Task: estimate the PBE+D3(BJ) result for ordered W0.25Mo0.75S0.5Se1.5 (No. 8) (-3% biaxial strain in the (100) plane).
Answer: calculated band gap 0.82 eV

Q: What does PET-OMAD-S+D3(BJ) (machine-learned potential) give for ordered In0.5Ga0.5Te (No. 187) (+1.6% biaxial strain in the (0001) plane, other dimensions held)?
A: The strain-induced change in total energy is 4.039 meV atom⁻¹ and the average in-plane stress (tensile positive) is 1.270 GPa.

Task: estimate the optB88-vdW result for half-Heusler titanium cobalt antimonide (-1.2% uniaxial strain along [110]).
Answer: strain-induced change in total energy 1.460 meV atom⁻¹ and uniaxial normal stress (compression negative) -2.173 GPa

Q: What does LDA give for ferroelectric lithium metatantalate (No. 161)?
A: The formation energy per atom is -3.15 eV per atom.
Experiment gives it a formation enthalpy of -1419.2 kJ/mol (hexagonal, 298 K).

Task: estimate the PBE+D3(BJ) result for 6H-cadmium(II) iodide (No. 164) (+3% biaxial strain in the (0001) plane, other dimensions held).
Answer: calculated band gap 2.21 eV
In experiments on unstrained CdI2 (phase not stated), the band gap is 3.1 eV (bulk).

Task: estimate the PET-MAD-S 1.6 (machine-learned potential) result for ordered In0.5Ga0.25Al0.25Sb (No. 156) (+2.4% biaxial strain in the (0001) plane, other dimensions held) (remark: without LO-TO splitting).
Answer: highest phonon wavenumber at q = 0 (without LO–TO splitting) 306 cm^-1

Q: What does LDA give for ordered MoS1.75Se0.25 (No. 156)?
A: The calculated direct gap Eg,dir is 1.254 eV.

Task: estimate the PBEsol result for ordered AlSb0.75P0.25 (No. 215).
Answer: G_VRH 32.32 GPa, E_Hill 82.24 GPa, elastic stiffness c11 90.32 GPa, elastic stiffness c12 45.23 GPa and elastic stiffness c44 41.13 GPa

Task: estimate the LDA result for fcc iridium (No. 225).
Answer: elastic stiffness c44 295.8 GPa, polycrystalline Poisson's ratio ν (Hill average) 0.251, polycrystalline longitudinal sound velocity 5.615 km s⁻¹, vt (polycrystal) 3.239 km s⁻¹ and θD^el 446.8 K
In the lab, it shows a C44 of 256 GPa (single crystal, 300 K), a Poisson's ratio of 0.26, a longitudinal speed of sound of 5380 m/s (fcc, 293 K), a transverse speed of sound of 3.14 km/s (cubic, 0 K) and a Debye temperature of 420 K (low-temperature value).

Q: What does r2SCAN+rVV10 give for anti-Ruddlesden-Popper Ca4Sb2O (No. 139) (on the lattice of Ca4Bi2O)?
A: The bulk modulus K is 48 GPa.

Task: estimate the LDA result for CuGeO2 (No. 36).
Answer: calculated band gap 0.00 eV

Q: What does PBEsol give for ordered CuIn0.75Ga0.25O2 (No. 164) (+1.5% biaxial strain in the (0001) plane)?
A: The CBM effective mass is 0.49 m_0.

Q: What does PBEsol give for LaZn2Pt3 (Cmmm) (+1.6% uniaxial strain along [010])?
A: The mean atomic volume is 17.8 Å³ per atom.

Q: What does PET-OMat-S (machine-learned potential) give for HfTi7Si7Ge (Pm)?
A: The lowest zone-center optical phonon frequency (negative if imaginary) is 102.8 cm^-1.

Task: estimate the PBE+D3(BJ) result for mercury oxide (No. 154).
Answer: mean atomic volume 17.3 Å³ per atom
Experiment gives HgO (Imm2) a volume of 16.13 Å³/atom (diffraction).

Task: estimate the PBEsol result for ordered Ga0.5Al0.5As (No. 160) (on the lattice of GaAlP2) (remark: doubtful: the gap is so narrow that the bands may be crossed or inverted).
Answer: calculated band gap 0.03 eV

Q: What does PBEsol give for PbSn (No. 22) (+0.5% biaxial strain in the (100) plane)?
A: The mean atomic volume is 29.3 Å³ per atom.

Task: estimate the PBE result for K2NiF4-type distrontium titanate (+2% biaxial strain in the (110) plane, other dimensions held) (remark: doubtful).
Answer: CBM effective mass 0.65 m_0

Q: What does r2SCAN give for an ultrathin sheet of TiSnS4 (+1.2% biaxial strain in its plane)?
A: The E_vac − E_CBM is 6.43 eV.

Q: What does PBE give for ordered Ba0.5Sr0.5HfO3 (No. 123) (+2% uniaxial strain along [110], other dimensions held) (remark: doubtful: the cells may differ in a second way, such as a distortion that only some of them made, so their differences needn't come from the stated change)?
A: The calculated direct gap Eg,dir is 3.882 eV.

Q: What does PET-OMat-S (machine-learned potential) give for KYSi2O6 (No. 123) (at 4 GPa)?
A: The G_VRH is 155.0 GPa, the E_Hill is 379.4 GPa, the elastic stiffness c11 is 349.0 GPa, the elastic stiffness c12 is 156.2 GPa, the elastic stiffness c13 is 169.7 GPa and the elastic stiffness c33 is 376.7 GPa.

Task: estimate the r2SCAN result for ordered RuGe0.75Si0.25 (No. 146).
Answer: mean atomic volume 14.0 Å³ per atom

Q: What does mBJ give for Ge2SnN4 (No. 160)?
A: The CBM effective mass is 0.19 m_0.

Task: estimate the rev-vdW-DF2 result for SnCdS2 (No. 99) (at 1.5 GPa).
Answer: mean atomic volume 22.9 Å³ per atom

Q: What does PBE+D3 give for PbCd4S4Se (No. 119) (+3% biaxial strain in the (100) plane)?
A: The CBM effective mass is 0.20 m_0.

Q: What does rev-vdW-DF2 give for Ge4SSe2Te (Pm) (+1% biaxial strain in the (001) plane, other dimensions held)?
A: The avg. NN distance rNN is 2.561 Å, the d_min(Ge–first shell) is 2.411 Å and the longest Ge–X distance (X = first-shell neighbor) is 2.628 Å.

Q: What does Stillinger-Weber (force field) give for zinc-blende ZnSe (F-43m) (+2% biaxial strain in the (001) plane, other dimensions held)?
A: The strain-induced change in total energy is 8.085 meV atom⁻¹ and the average in-plane stress (tensile positive) is 2.822 GPa.

Task: estimate the HSEsol result for ordered LaSbTe0.5Se0.5 (No. 11) (at 3 GPa).
Answer: calculated band gap 0.00 eV

Q: What does PET-OMat-S (machine-learned potential) give for MnPd2Ge (No. 225) (on the lattice of MnCo2Ge)?
A: The lowest zone-center optical phonon frequency (negative if imaginary) is 202.4 cm^-1.

Task: estimate the PBEsol result for Zr4CN3 (No. 221) (-3% biaxial strain in the (001) plane) (remark: doubtful).
Answer: strain-induced change in total energy 48.91 meV atom⁻¹

Q: What does PBE give for L12 FePt3 (remark: not the ground state)?
A: The elastic stiffness c44 is 105.5 GPa and the max. atomic spin moment ms is 3.215 μB.
In experiments on it, the ordered moment is 3.3 μB (Cu3Au type, for Fe, atomically ordered, neutron diffraction).

Task: estimate the PET-OMat-S (machine-learned potential) result for Eu2CoAg (No. 123).
Answer: G_VRH 18.32 GPa, E_Hill 47.60 GPa, elastic stiffness c11 62.33 GPa, elastic stiffness c12 21.18 GPa, elastic stiffness c13 32.53 GPa and elastic stiffness c33 59.84 GPa